According to hybrid DFT (HSE06), O4PbZn2 (space group Fd-3m, no. 227) (same cell size and shape as Ni2PbO4) has a computed smallest direct gap of 1.192 eV.
According to hybrid DFT (HSE06), C (space group Fd-3m, no. 227) has a computed smallest direct gap of 7.039 eV. As measured, it has a smallest direct gap of 7.12 eV (diamond, single crystal, 133 K, reflectance).
According to DFT (r2SCAN), InLaO3 (space group P63/mmc, no. 194) (-1.2% biaxial strain parallel to (0001)) has a computed smallest direct gap of 2.956 eV.
According to TASK, Al2Ca3Te6 (space group R3, no. 146) has a computed smallest direct gap of 1.741 eV.
At the r²SCAN+rVV10 level, Bi2Ge2S5 (space group P-3m1, no. 164) shows a computed smallest direct gap of 0.789 eV.
According to DFT (r2SCAN), GeO4Ti (space group Cc, no. 9) has a computed smallest direct gap of 4.813 eV.
At the r²SCAN0 level, Ag2HgGeS3Te (space group Cm) (-1.5% biaxial strain in the (001) plane) shows a computed smallest direct gap of 1.888 eV, an energy relative to the unstrained cell of 1.990 meV/atom and a mean in-plane stress, positive in tension of -0.860 GPa.
At the revM11 level, BaY2O4 (space group Fd-3m) (+2.25% biaxial strain in the (110) plane, other dimensions held) shows a computed smallest direct gap of 10.12 eV.
At the WC level, Ga4SiGe3O14 (space group R-3m) shows a computed smallest direct gap of 1.113 eV.
At the hybrid DFT (HSE06) level, Mg2GeZn2O5 (space group R3m) (on the lattice of Mg2CdZn2O5) shows a computed smallest direct gap of 1.823 eV.
According to hybrid DFT (HSE06), rock salt InN (shear strain of +4.5% between the [110] and [001] directions) has a computed smallest direct gap of 1.699 eV, an energy relative to the unstrained cell of 10.98 meV/atom and a shear stress of 6.266 GPa. In experiments on unstrained InN (wurtzite, P63mc), the band gap is 0.7 eV (298 K, approximate).
At the hybrid DFT (HSE06) level, BaF6Ni (space group R-3m, no. 166) shows a computed smallest direct gap of 3.895 eV.
According to hybrid DFT (HSE06), AlAs3GaIn (space group C2221, no. 20) has a computed smallest direct gap of 1.385 eV and a hole mass (harmonic mean over directions) of 0.167 m_e.
According to HSE12, MgTe (space group R-3m, no. 166) has a computed smallest direct gap of 3.225 eV. In the lab, MgTe (F-43m) shows a band gap of 3.6 eV.
At the B1WC level, TaNiGa (space group F-43m) (+2% biaxial strain in the (001) plane, other dimensions held) shows a computed smallest direct gap of 0.665 eV, an energy relative to the unstrained cell of 15.02 meV/atom and a mean in-plane stress, positive in tension of 8.174 GPa.
According to AM05, Ca3SnSe4 (space group P4/mmm) (-0.8% biaxial strain in the (001) plane) has a computed smallest direct gap of 0.412 eV.
According to revTPSS, HgO3Sr2 (space group R-3m, no. 166) has a computed smallest direct gap of 2.641 eV.
According to DD-r²SCANH, antifluorite CMg2 (+3% biaxial strain parallel to (001)) has a computed smallest direct gap of 2.046 eV.
At the TASK level, Rb2PbSb2 (space group Ibam) shows a computed smallest direct gap of 0.811 eV.
At the hybrid DFT (HSE06) level, RbCsZn2As2 (space group P-3m1) shows a computed smallest direct gap of 0.976 eV, a hole mass (harmonic mean over directions) of 0.145 m_e, a shear modulus (Hill average) of 22.37 GPa, a Young's modulus (Hill average) of 54.39 GPa, an elastic constant C11 of 88.56 GPa and an elastic constant C12 of 24.58 GPa.
At the DFT-LDA level, ZnCd4S2Se3 (space group R3m) (-2% biaxial strain in the (0001) plane) shows a computed smallest direct gap of 0.453 eV.
At the B1WC level, Ba3O2S (space group P-3m1, no. 164) shows a computed smallest direct gap of 3.101 eV.
According to hybrid DFT (HSE06), AsCa2MgSb (space group Cmc21, no. 36) has a computed smallest direct gap of 1.800 eV.
At the DFT (r2SCAN) level, O2Te (space group Fdd2, no. 43) (+2% uniaxial deformation along [010]) shows a computed smallest direct gap of 4.275 eV. Measurements on unstrained O2Te (alpha-O2Te (paratellurite), P41212) find a smallest direct gap of 3.79 eV (powder, diffuse reflectance spectroscopy).